Calculated properties

We ran PBE+D3(BJ) on a substitutional vanadium impurity at the Ta site in hexagonal TaWS4 [#187] (on 1 of 4 sublattice sites) and found that its unit-cell parameter a is 3.209 Å, its c-axis length is 11.99 Å, its avg. dopant–NN distance (6 neighbors) is 2.382 Å and its ΔV/V (per-atom volumes) is -1.454 %.

We ran DFT (PBE) on Al2NP [R3m] and found that its unit-cell parameter a is 3.481 Å and its c-axis length is 17.47 Å.

When Y3Au2 [P4/mbm] is calculated with DFT (PBEsol), the unit-cell parameter a is 8.055 Å, the c-axis length is 3.753 Å, the crystallographic density D_x is 9.011 g cm⁻³, the mean distance to the closest neighbouring atom is 3.027 Å and the closest atom–atom distance is 2.998 Å. In experiments on it, a = 8.059, c = 3.907 Å (293 K, diffraction).

When Ge substituting for Al in Nb2AlC MAX phase [P63/mmc] (1 in 8) is calculated with r2SCAN meta-GGA, the unit-cell parameter a is 3.111 Å, the c-axis length is 13.84 Å, the avg. dopant–NN distance (12 neighbors) is 2.972 Å and the ΔV/V (per-atom volumes) is -0.221 %.

We ran DFT (PBE) on a substitutional Au impurity at the Cd site in rhombohedral CsCdF3 [#166] (+3% biaxial strain in the (111) plane (indexed on the ordered cell), 25% Au doping) and found that its unit-cell parameter a is 6.642 Å, its c-axis length is 7.805 Å, its avg. dopant–NN distance (6 neighbors) is 2.333 Å and its ΔV/V (per-atom volumes) is 1.424 %.

When a substitutional As impurity at the Si site (site 2 of 7) in monoclinic Sn5Si7 [#8] (7.14% As doping) is calculated with r2SCAN meta-GGA, the unit-cell parameter a is 18.09 Å, the cell length b is 4.203 Å, the c-axis length is 8.397 Å, the avg. dopant–NN distance (4 neighbors) is 2.688 Å and the ΔV/V (per-atom volumes) is 0.654 %.

We ran rev-vdW-DF2 on rhombohedral GeSb2SeTe3 [#160] and found that its unit-cell parameter a is 4.224 Å, its c-axis length is 40.44 Å, its crystallographic density D_x is 6.201 g cm⁻³, its mean distance to the closest neighbouring atom is 2.935 Å and its mean layer spacing is 13.48 Å.

When a substitutional Al impurity at the Ag site in tetragonal Pt2AgZn [#123] (on 1 of 8 sublattice sites) is calculated with DFT (PBE), the unit-cell parameter a is 2.875 Å, the c-axis length is 7.479 Å, the avg. dopant–NN distance (12 neighbors) is 2.837 Å and the ΔV/V (per-atom volumes) is -0.843 %.

When a (10-11) thin film of BaCd2Sb2 (~7 Å thick, indexed on the ordered crystal's axes) is calculated with DFT (PBEsol), the unit-cell parameter a is 4.777 Å, the cell length b is 18.00 Å, the mean distance to the closest neighbouring atom is 2.920 Å and the geometric thickness (center to center of the outermost atoms) is 4.489 Å.

When monoclinic Cs2O6BrCl [#8] is calculated with DFT (PBEsol), the unit-cell parameter a is 6.616 Å, the cell length b is 6.385 Å, the c-axis length is 9.236 Å, the crystallographic density D_x is 4.067 g cm⁻³, the mean distance to the closest neighbouring atom is 1.908 Å and the cell angle beta (conventional cell) is 93.00 deg.

When trigonal Se [#152] is calculated with r²SCAN+D3(BJ), the unit-cell parameter a is 4.320 Å and the c-axis length is 5.019 Å. In experiments on it, a = 4.364, c = 4.959 Å (metallic, hexagonal A8, 298 K).

When a substitutional F impurity at the O site (4-fold site) in orthorhombic SrHfO3 [#74] (16.7% F doping) is calculated with r2SCAN meta-GGA, the unit-cell parameter a is 5.770 Å, the cell length b is 8.084 Å, the c-axis length is 5.953 Å, the avg. dopant–NN distance (2 neighbors) is 2.230 Å and the ΔV/V (per-atom volumes) is 2.151 %.

When a substitutional Ag impurity at the Ti site in orthorhombic HfTiSi2 [#26] (on 1 of 8 sublattice sites) is calculated with DFT (PBE), the unit-cell parameter a is 3.718 Å, the cell length b is 5.153 Å, the c-axis length is 6.810 Å, the avg. dopant–NN distance (7 neighbors) is 2.779 Å and the ΔV/V (per-atom volumes) is 1.010 %.

When YRu3Si2 [P6/mmm] is calculated with DFT (PBEsol), the unit-cell parameter a is 5.489 Å, the c-axis length is 3.613 Å, the crystallographic density D_x is 7.894 g cm⁻³, the mean distance to the closest neighbouring atom is 2.531 Å and the Y–neighbour distance averaged over the 20 closest atoms is 3.284 Å.

When cubic SrTiO3 is calculated with DFT (PBE), the unit-cell parameter a is 3.936 Å. Experimentally, it has a = 3.91 Å (single crystal, 298 K, (110)-oriented substrate, X-ray diffraction).

We ran r2SCAN meta-GGA on a substitutional Zn impurity at the B site in zinc-blende BP [#216] (on 1 of 27 sublattice sites) and found that its unit-cell parameter a is 4.565 Å, its avg. dopant–NN distance (4 neighbors) is 2.173 Å and its ΔV/V (per-atom volumes) is 2.168 %.

We ran DFT (PBEsol) on Mg substituting for Ti in Ti2TaAlC2 [P63/mmc] (8.33% Mg) and found that its unit-cell parameter a is 3.093 Å, its c-axis length is 18.65 Å, its avg. dopant–NN distance (3 neighbors) is 2.235 Å and its ΔV/V (per-atom volumes) is 0.905 %.

When a substitutional Ga impurity at the Al site in B2 IrAl [#221] (on 1 of 16 sublattice sites) is calculated with DFT (PBEsol), the unit-cell parameter a is 2.993 Å, the avg. dopant–NN distance (8 neighbors) is 2.598 Å and the ΔV/V (per-atom volumes) is 0.193 %.

When tetragonal YPt2Si2 [#129] is calculated with DFT (PBEsol), the unit-cell parameter a is 4.145 Å and the c-axis length is 9.826 Å.

We ran r2SCAN meta-GGA on a substitutional Ta impurity at the Zr site in hexagonal ZrTi2 [#187] (on 1 of 12 sublattice sites) and found that its unit-cell parameter a is 4.731 Å, its c-axis length is 2.913 Å, its avg. dopant–NN distance (11 neighbors) is 2.926 Å and its ΔV/V (per-atom volumes) is -0.675 %.

We ran DFT (PBEsol) on a substitutional In impurity at the Li site (next to 4 Bi and 4 Li) in cubic Li3Bi [#225] (4.17% In doping) and found that its unit-cell parameter a is 6.772 Å, its avg. dopant–NN distance (8 neighbors) is 3.031 Å and its ΔV/V (per-atom volumes) is 4.434 %.

We ran DFT (PBEsol) on WGe2 [I4/mmm] and found that its unit-cell parameter a is 3.306 Å, its c-axis length is 8.196 Å, its crystallographic density D_x is 12.20 g cm⁻³, its mean distance to the closest neighbouring atom is 2.678 Å and its closest atom–atom distance is 2.671 Å. In experiments on it, a = 3.32, c = 8.192 Å (β, C11b MoSi2-type, high-pressure synthesised phase) and the density is 12.1 g/cm³ (MoSi2 type, X-ray density, Ge-rich limit of homogeneity range, X-ray powder diffraction).

We ran DFT (PBEsol) on a substitutional Si impurity at the Ga site (site 1 of 2) in monoclinic InGaAlP3 [#5] (on 1 of 6 sublattice sites) and found that its unit-cell parameter a is 5.610 Å, its cell length b is 16.60 Å, its c-axis length is 5.608 Å, its avg. dopant–NN distance (4 neighbors) is 2.287 Å and its ΔV/V (per-atom volumes) is -0.478 %.

We ran DFT (PBEsol) on a substitutional Fe impurity at the Cu site in cubic NbCu2 [#227] (on 1 of 16 sublattice sites) and found that its unit-cell parameter a is 6.831 Å, its avg. dopant–NN distance (6 neighbors) is 2.441 Å and its ΔV/V (per-atom volumes) is -0.322 %.

When B substituting for C in Nb2CAs MAX phase [P63/mmc] (25% B) is calculated with r2SCAN meta-GGA, the unit-cell parameter a is 3.355 Å, the c-axis length is 11.89 Å, the avg. dopant–NN distance (6 neighbors) is 2.285 Å and the ΔV/V (per-atom volumes) is 0.824 %.

When orthorhombic Ta2O5 [#65] is calculated with DFT (PBE), the unit-cell parameter a is 3.866 Å, the cell length b is 13.14 Å and the c-axis length is 3.886 Å.

When monoclinic Ge4STe3 [#8] is calculated with r2SCAN meta-GGA, the unit-cell parameter a is 12.02 Å, the cell length b is 8.126 Å and the c-axis length is 4.380 Å.

When In substituting for Si in orthorhombic PtSi [Pnma] (25% In) is calculated with DFT (PBEsol), the unit-cell parameter a is 5.758 Å, the cell length b is 3.609 Å, the c-axis length is 6.133 Å, the avg. dopant–NN distance (8 neighbors) is 2.761 Å and the ΔV/V (per-atom volumes) is 6.965 %.

When rhombohedral Zr6CN3 [#146] is calculated with DFT (PBE), the unit-cell parameter a is 5.680 Å and the c-axis length is 15.83 Å.

When a substitutional Sb impurity at the Cd site (site 2 of 2) in monoclinic Cd2Hg2ZnTe5 [#8] (on 1 of 6 sublattice sites) is calculated with DFT (PBEsol), the unit-cell parameter a is 7.960 Å, the cell length b is 4.549 Å, the c-axis length is 18.88 Å, the avg. dopant–NN distance (4 neighbors) is 2.988 Å and the ΔV/V (per-atom volumes) is 1.930 %.

We ran r2SCAN meta-GGA on rhombohedral Li5NCl2 [#166] and found that its unit-cell parameter a is 3.623 Å, its c-axis length is 28.56 Å, its crystallographic density D_x is 1.835 g cm⁻³, its mean distance to the closest neighbouring atom is 2.186 Å and its closest atom–atom distance is 1.905 Å.

When a substitutional Co impurity at the Ga site (site 1 of 2) in monoclinic InGa2AlO6 [#8] (on 1 of 6 sublattice sites) is calculated with DFT (PBEsol), the unit-cell parameter a is 12.42 Å, the cell length b is 3.097 Å, the c-axis length is 5.928 Å, the avg. dopant–NN distance (4 neighbors) is 1.857 Å and the ΔV/V (per-atom volumes) is 0.129 %.